First-principles data

DFT-HSE06 predicts that ordered Ba0.5Sr0.5Te (R-3m, No. 166) (+1.5% [11-20] uniaxial strain) has a calculated band gap of 2.32 eV. DFT-HSE06 predicts that Mg4RhNi (I422) has a calculated band gap of 0.00 eV. HISS gives SrZnGa4 (P6/mmm, No. 191) a calculated band gap of 0.00 eV. vdW-DF-cx predicts that Hf2TaS2Se4 (P3m1, No. 156) has a calculated band gap of 0.00 eV. DD-PBE0 predicts that GaAlB2N4 (Amm2, No. 38) (-1.6% (001) biaxial strain) has a calculated band gap of 4.57 eV. DFT-HSE06 gives Nb5MoSn2 (P-4m2, No. 115) a calculated band gap of 0.00 eV. optB88-vdW gives Cs2CaCl4 (I4/mmm, No. 139) a calculated band gap of 5.14 eV. DFT (LDA) gives Hg4S2SeTe (C2/m, No. 12) (constrained to the Pb4S2SeTe lattice) (remark: doubtful: a control may not isolate what it is meant to, or may not be quite as described) a calculated band gap of 0.00 eV. DFT-HSE06 gives K2PtS2 (Immm, No. 71) a calculated band gap of 2.39 eV. As measured, unstrained Pd4Se (P-421c) has a band gap of 0 eV (a metal, no gap). DFT-PBEsol gives Pd4Se (P-42_1c, No. 114) (-1% (001) biaxial strain) a calculated band gap of 0.00 eV. DFT-PBEsol predicts that VNb2C2 (R-3m, No. 166) has a calculated band gap of 0.00 eV. HSE12 gives PtF2Br2 (Cmmm, No. 65) a calculated band gap of 1.70 eV. In experiments on unstrained GeI2 (P-3m1), the band gap is 2.59 eV (optical measurement). rVV10 gives CdI2-type GeI2 (P-3m1) (+0.75% biaxial strain in the (0001) plane) a calculated band gap of 1.81 eV. r²SCAN+D3(BJ) predicts that Sc3VO4Cl4 (Fmm2, No. 42) has a calculated band gap of 1.17 eV. DFT-HSE06 predicts that aluminum monoxycarbide (R-3m, No. 166) (+0.75% (10-10) biaxial strain) has a calculated band gap of 1.65 eV. Measurements on unstrained HfSe2 (CdI2 type, P-3m1) find a band gap of 1.13 eV (indirect, optical absorption). r²SCAN0 predicts that CdI2-type hafnium diselenide (-3.6% (0001) biaxial strain) has a calculated band gap of 1.45 eV.